DFT results

formula; space group; case; theory; remark; computed energy gap [eV]; measured
O7 Sc1 Si2 Y1; No. 5; -; GW (G0W0 from PBEsol); -; 7.47; -
Lu1 Te3; -; two-dimensional crystal; DFT (LDA); -; 0.00; -
anhydrite (CaSO4); No. 63; -1.5% (010) biaxial strain; DFT (LDA); -; 6.17; -
W3NbS4Te4; Pm; +1.2% biaxial strain in the (010) plane; r²SCAN+D3(BJ); -; 0.00; -
Ca1 O2 Zn1; No. 141; -; PBE+D3(BJ); -; 2.40; -
cubic SrF2; Fm-3m; -0.75% biaxial strain in the (001) plane; PBE0; -; 9.85; -
Ga2 In2 Se3 Te1; No. 156; -; DFT (LDA); -; 0.00; -
Ge9 Si6 Sn1; No. 156; +2.4% (0001) biaxial strain; GFN1-xTB (tight binding); doubtful: so small a gap may close between the k-points; 0.06; -
Hf2 S1 Se2 Te1; -; two-dimensional crystal, ε_biax = +1.6% in plane; DFT-PBEsol; -; 0.00; -
SnSSe; -; sheet, +2.4% biaxial strain in its plane; PBE+D3(BJ); -; 1.06; -
S4 V1 Zr1; No. 7; in the ferromagnetic phase; DFT-PBEsol; -; 0.00; -
C2 Nb1 Ta1; No. 166; +3% (0001) biaxial strain; DFT-PBE; -; 0.00; -
sulvanite-type Cu3TaS4; No. 215; at the lattice parameters of Cu3TaSe4; DFT-HSE06; -; 3.03; unstrained Cu3TaS4 (P-43m): band gap 2.75 eV (powder, optical measurement)
Li2 O4 Pb1 Ti1; No. 119; pressurized to 2 GPa; LDA+U; -; 0.54; -
CdZnS2; Cm; +3.6% shear strain between [100] and [010]; PBE0@PBE; -; 3.24; -
Ge4 S2 Se1 Te1; No. 6; +3% (001) biaxial strain; GW (G0W0 from PBEsol); -; 1.07; -